Calculated properties

| formula | space group | measured | theory | volume [Å³ per atom] |
|---|---|---|---|---|
| hexagonal ScAuSi | P-6m2 | volume = 17.42 Å³/atom (diffraction) | r²SCAN | 18 |
| BaAlGeH | P3m1 | volume = 21.32 Å³/atom (300 K, diffraction) | r2SCAN+rVV10 | 21 |
| orthorhombic Ca₂MgIr₂ | Immm | - | r²SCAN | 21 |
| FeSi31 | I-43m | - | r²SCAN | 20 |
| cubic RuSi₃₁ | I-43m | - | r²SCAN | 20 |
| cubic Ga₂₇BiAs₂₆ | F-43m | - | r²SCAN | 23 |
| cubic Au₂HfAl | Fm-3m | - | r2SCAN+rVV10 | 18 |
| Sr2CuO2Cl | R-3m | Sr2CuO2Cl (P3121): volume = 21.34 Å³/atom (diffraction) | r2SCAN+rVV10 | 21 |